First-principles data

When the (100) surface of CdSnWO6 (space group P42nm) (9.7 Å film) is calculated with HSE06 hybrid DFT, the ⟨dNN⟩ is 1.919 Å, the film thickness (nucleus to nucleus) is 9.728 Å and the shortest interatomic contact is 1.744 Å.

When MgScGa (space group P6₃/mmc, No. 194) is calculated with SCAN+rVV10, the calculated E_gap is 0.00 eV.

When the (100) surface of RbNbAsO₅Cl (space group P4/nmm, No. 129) (13.4 Å thick film) is calculated with r2SCAN meta-GGA, the EA is 4.18 eV.

When boron at the silicon position in Ba₃SiO₅ (tribarium silicate) (space group I4/mcm, No. 140) (sublattice concentration 1/8) is calculated with DFT (PBEsol), the net μ_spin per cell is 1 μ_B and the maximum local spin moment is 0.082 μ_B.

We ran DFT (PBEsol) on palladium at the aluminum position in γ′-Pt₃Al (sublattice concentration 1/8) and found that its density of states within about 0.4 eV of the Fermi energy is 0.743 states/eV per atom.

We ran HSE06 hybrid DFT on a neutral arsenic-on-phosphorus antisite in Ga₄PAs₂Sb (space group Amm2, No. 38) (32-atom simulation cell, with respect to the elemental phases) (remark: doubtful: it includes the strain energy of another functional's geometry) and found that its formation energy E_f is -0.03 eV.

We ran r2SCAN meta-GGA on Ba₂SrFeO₆ (space group I4/m, No. 87) (remark: doubtful) and found that its density of states within about 0.4 eV of the Fermi energy is 0.396 states/eV per atom, its spin polarization around the Fermi energy is -88.43 % and its maximum local spin moment is 2.495 μ_B.

We ran r2SCAN+SOC on a neutral ruthenium-on-gallium antisite in ZrRuPdGa (space group I4̄m2, No. 119) (32-atom simulation cell, with respect to the elemental phases) and found that its formation energy E_f is 1.80 eV.

As measured, Ga2Te5 (I4/m) has a smallest direct gap of 1.36 eV (film, optical absorption corrected for scattering). We ran r2SCANh on Ga₂Te₅ (digallium pentatelluride) (space group I4/m, No. 87) and found that its calculated maximum bandgap in the neighbourhood of the Fermi energy is 1.745 eV and its calculated HOMO-LUMO energy gap ΔEHL is 1.745 eV.

We ran r2SCAN+rVV10+SOC on a neutral missing platinum atom in BaPtSn₃ (space group I4mm, No. 107) (25-atom supercell) and found that its density of states within about 0.4 eV of the Fermi energy is 0.342 states/eV per atom.

We ran r2SCAN+SOC on the (100) surface of BaIrPtGa₂ (space group P4/nmm, No. 129) (8.7 Å thick film) and found that its work function φ is 3.46 eV.

When the (10-10) surface of Nb2PtGa3 (space group P63/mmc) (4.5 Å film) is calculated with r2SCAN meta-GGA, the ⟨dNN⟩ is 2.549 Å, the film thickness (nucleus to nucleus) is 3.282 Å and the shortest interatomic contact is 2.485 Å.

We ran DFT-LDA on LaNiAgSi₂ (space group P4/nmm, No. 129) (remark: doubtful: it includes the strain energy of another functional's geometry) and found that its ΔEf is -0.70 eV atom⁻¹.

We ran vdW-DF3-opt2 on the (110) surface of zircon scandium orthovanadate (9.6 Å thick film) and found that its IP is 7.97 eV.

When AgHg₂AlSe₄ (space group I4̄2m, No. 121) is calculated with PET-OMat-S (machine-learned potential), the elastic stiffness coefficient c44 is 22.44 GPa, the Poisson's ratio (Hill) is 0.345, the polycrystalline longitudinal sound velocity is 3.251 km/s, the transverse sound velocity vt of the polycrystalline aggregate is 1.583 km/s and the θD^el is 174.4 K.

When manganese at the iridium position in Mg₆IrBi₂ (space group P31m, No. 157) (sublattice concentration 1/6) is calculated with PBEsol+DMFT, the largest long-lived d-shell local moment in the paramagnetic state is 3.422 μ_B and the max. d-shell μ_inst is 3.546 μ_B.

When Pb substituting for Sn in MgTl2SnTe4 (space group I-42m) (1 in 4) is calculated with HSE06 hybrid DFT, the calculated maximum bandgap in the neighbourhood of the Fermi energy is 0.789 eV and the calculated HOMO-LUMO energy gap ΔEHL is 0.789 eV.

When a neutral missing tellurium atom in Ti₃Te (space group Pm3̄n, No. 223) (supercell of 32 atoms, under titanium-rich conditions) is calculated with WC (remark: doubtful: it includes the strain energy of another functional's geometry), the formation energy E_f is 3.11 eV.

When Ru substituting for Y (17-fold site) in YSi3 (space group I4/mmm) (1 in 8) is calculated with PBEsol+DMFT, the largest long-lived d-shell local moment in the paramagnetic state is 0.104 μ_B and the max. d-shell μ_inst is 1.454 μ_B.

We ran optPBE-vdW on the (100) surface of Hf3RhCo2 (space group Cmmm) (4.5 Å film) (remark: doubtful: it includes the strain energy of another functional's geometry) and found that its surface energy γ is 1.61 J/m^2.

We ran r2SCAN+SOC on yttrium at the zirconium position (site 1 of 4) in Zr₅Te₆ (space group P3̄m1, No. 164) (sublattice concentration 1/15) and found that its density of states within about 0.4 eV of the Fermi energy is 0.604 states/eV per atom.

We ran MACE-MPA-0 (machine-learned potential) on palladium at the lithium position in LiBa₂AgP₂ (space group P6̄m2, No. 187) (sublattice concentration 1/4) and found that its substitution energy E_sub is 0.22 eV.

In the lab, CuInS2 (I-42d) shows a volume of 21.04 Å³/atom (diffraction). When chalcopyrite CuInS2 (space group I-42d) is calculated with HSE06 hybrid DFT, the V/N is 21.5 Å³ per atom.

We ran MS-B86bl on neutral hydrogen in an interstitial position in RbNaPtF₆ (space group P312, No. 149) (27-atom simulation cell, with respect to the elemental phases) (remark: doubtful: it includes the strain energy of another functional's geometry) and found that its formation energy E_f is 0.60 eV.